Calculated properties

Calculations on rhenium incorporated on the palladium sublattice in trigonal Pd2In3 (P-3m1) (1 in 12) with PBEsol (remark: doubtful) yield a near-Fermi-level density of states (DOS, window half-width ≈ 0.4 eV) of 0.347 states/eV per atom.

With HSE06, we obtain for the (001) surface of La2IrRhB2N2 (P-4m2) (22.5 Å film) (remark: doubtful) a vacuum work function of 1.81 eV.

With optB88-vdW, we obtain for trigonal HfSnPtS6 (P312) an effective mass of electrons of 0.95 m_e.

With r2SCAN+rVV10+SOC, we obtain for C substituting for Ge in GeSi5 (P2) (1 in 8) (remark: doubtful: it includes the strain energy of another functional's geometry) a substitutional energy of 1.19 eV.

Calculations on triclinic MnFe2Co2 (P-1) with r²SCAN (remark: doubtful: it includes the strain energy of another functional's geometry) yield an energy of mixing ΔE_mix (reference states: MnFe4 and MnCo4, both in space group C2/m) of -117.0 meV atom⁻¹.

Calculations on tetragonal AgSn4Se5(110) surface (I4/m) (19.6 Å film) with BEEF-vdW yield a vacuum work function of 4.76 eV.

Calculations on triclinic Al3GaPAs2Sb (P1) with mTASK yield a harmonic mean of the directional hole effective masses of 0.277 m_e.

With HSE12s, we obtain for hexagonal Mn3Sn (P63/mmc) a near-Fermi-level density of states (DOS, window half-width ≈ 0.4 eV) of 0.462 states/eV per atom, a spin polarization around the Fermi energy of -61.05 % and a maximum local spin moment of 4.306 Bohr magnetons. As measured, it has an ordered moment of 3 μB (hexagonal, AB-stacked breathing kagome, for Mn, neutron diffraction).